Computed values

| formula | space group | case | method | result | experimental value |
|---|---|---|---|---|---|
| Sb₂Se₃ | - | 2D sheet, biaxially strained in plane by +2% | MS2 | electron affinity χ 4.60 eV | - |
| InTaSe4 | P-6m2 | at 2 GPa | r²SCAN+D3(BJ) | DOS within ~0.2 eV of EF 0.760 states/eV per atom | - |
| CoFeNi2 | P4mm | - | EAM (force field) | average volume per atom 11.1 Å³/atom | - |
| MoSe₂ | - | 2D sheet, biaxially strained in plane by +1.5% | PBE | mean nearest-neighbour distance 2.556 angstrom; vertical distance between the top and bottom atoms 3.713 angstrom; shortest Se nearest-neighbour distance 2.520 angstrom; maximum distance from Se to its first-shell neighbors 2.672 angstrom | - |
| bcc Cu | - | - | MACE-MPA-0 (machine-learned potential) | average volume per atom 12.1 Å³/atom | Cu (Fm-3m): volume = 11.81 Å³/atom (diffraction) |
| Ga₂AlN₃ | #36 | +3.6% strain applied along the [010] axis | PBEsol | total energy per atom referenced to zero strain 12.92 meV/atom; uniaxial stress σ (positive in tension) 10.59 GPa | - |
| Cd₄PbSe₅ | #44 | +0.75% isotropic strain within the (010) plane | PBE | electron effective mass 0.82 m₀ | - |
| AgCs₂SbCl₆ double perovskite | - | - | LAK | heat of formation -1.62 eV atom⁻¹ | - |